Q: What does RPBE give for HgBa₂S₅ (Pnma)?
A: The cell volume per atom is 30.5 Å3/atom.
Measurements on it find a volume of 27.67 Å³/atom (293 K, diffraction).

Task: estimate the RPA result for alpha-SrSiO₃ (C2/c) (on the r2SCAN structure).
Answer: enthalpy of formation -3.32 eV/atom
When it is measured, the formation enthalpy is -371.2 kcal/mol (single crystal, 298 K).

Q: What does HSE06 with spin-orbit coupling give for KV2O4(IO3)3 (Ima2) (on the r2SCAN structure)?
A: The calculated smallest valence-to-conduction band separation at the same k-point is 2.81 eV.

Q: What does PBE0, Reuss's bound, as under hydrostatic pressure give for orthorhombic SnSe (Pnma)?
A: The bulk modulus B is 22 GPa.
Experiment gives it a bulk modulus of 31.1 GPa (alpha-SnSe, GeS type, orthorhombic Pnma, synchrotron powder XRD in DAC).

Q: What does r2SCAN+D4 give for defect chalcopyrite In₂HgTe₄?
A: The cell volume per atom is 35.6 Å3/atom.
In experiments on In2HgTe4 (I-4), the volume is 33.81 Å³/atom (diffraction).

Q: What does vdW-DF2 give for alpha-Zr?
A: The elastic tensor component C33 is 153 GPa, the elastic tensor component C44 is 25.9 GPa and the elastic tensor component C66 is 37.4 GPa.
Measurements on it find a C33 of 165 GPa (hexagonal, single crystal, 298 K), a C44 of 32 GPa (hcp, single crystal, 298 K) and a C66 of 35.3 GPa (α, single crystal, 298 K).

Task: estimate the revPBE+D3 result for EuVO4 (I41/amd).
Answer: unit-cell edge length a 7.281 Å and lattice constant c 6.406 Å
Experimentally, EuVO4 (I41/amd) has a = 7.237, c = 6.367 Å (zircon).

Task: estimate the AM05 result for LiZnN (F-43m).
Answer: calculated band-gap energy 0.74 eV
In experiments on it, the band gap is 1.91 eV (at an unstated temperature).